{"compound": "monoclinic wolframite-type cupric tungstate", "experiment": "CuWO4 (P-1): volume 11.02 Å³/atom (diffraction)", "method": "PET-OMat-S (machine-learned potential)", "remark": "not the ground state", "atomic volume [Å3/atom]": 11.4}
{"compound": "HfMg₂N₄Ti", "space_group": "P2/m", "method": "HSE06", "computed VBM–CBM gap [eV]": 1.58}
{"compound": "magnesium molybdate", "space_group": "I4₁/a", "experiment": "MgMoO4 (C2/m): band gap 4.97 eV (single crystal, optical absorption edge)", "method": "HSE06", "computed VBM–CBM gap [eV]": 3.91}
{"compound": "CaZn2P2", "space_group": "P-3m1", "system": "+4.5% uniaxial strain along [11-20]", "method": "PBEsol", "energy relative to the unstrained structure [meV atom⁻¹]": 15.32, "tension-positive uniaxial stress [GPa]": 5.726}